Crystal; Symmetry; Case; Theory; Volume per atom [Å³/atom]; observed
MgSc2WN4; P63/mmc; -; DFT (r2SCAN); 10.6; -
BaSr2Hf6N9; P-31m; -; DFT (r2SCAN); 13.6; -
YWN₃; No. 148; -; DFT (r2SCAN); 12.8; -
Rh2Ir; P63/mmc; -; DFT (PBEsol); 13.7; -
RbCuTeS3; P213; -; r2SCAN+rVV10; 30.2; -
NaBa₄Al₂B₈O₁₈Cl₃; No. 102; -; DFT (r2SCAN); 13.9; volume 13.74 Å³/atom (293 K, diffraction)
Heusler Co₂MnSi; No. 225; -; DFT (r2SCAN); 10.9; volume 11.09 Å³/atom (diffraction)
TmGaAs; No. 63; no spin; DFT (r2SCAN); 22.0; -